Computed values

r2SCAN+rVV10 run on AuBiO₅S (No. 15) finished: atomic volume = 15.9 Å³/atom
r²SCAN run on B₂FeMo₂ (No. 127) finished: atomic volume = 10.5 Å³/atom [lab value: volume 10.60 Å³/atom (diffraction)]
r²SCAN run on Fe₂MgO₆Ru (No. 146) finished: atomic volume = 10.2 Å³/atom
r²SCAN run on Fe₂GeLaRh₂Si₃Y (No. 99) finished: atomic volume = 17.0 Å³/atom
r2SCAN+rVV10 run on LaOsTe₄Tm₄ (No. 139) finished: atomic volume = 27.5 Å³/atom
r²SCAN run on AlCuSn₂ (No. 44) finished: atomic volume = 24.9 Å³/atom
r2SCAN+rVV10 run on GeLaO₆P (No. 4) finished: atomic volume = 12.9 Å³/atom
r²SCAN run on Al₂₄MnTi₇ (No. 221) finished: atomic volume = 15.4 Å³/atom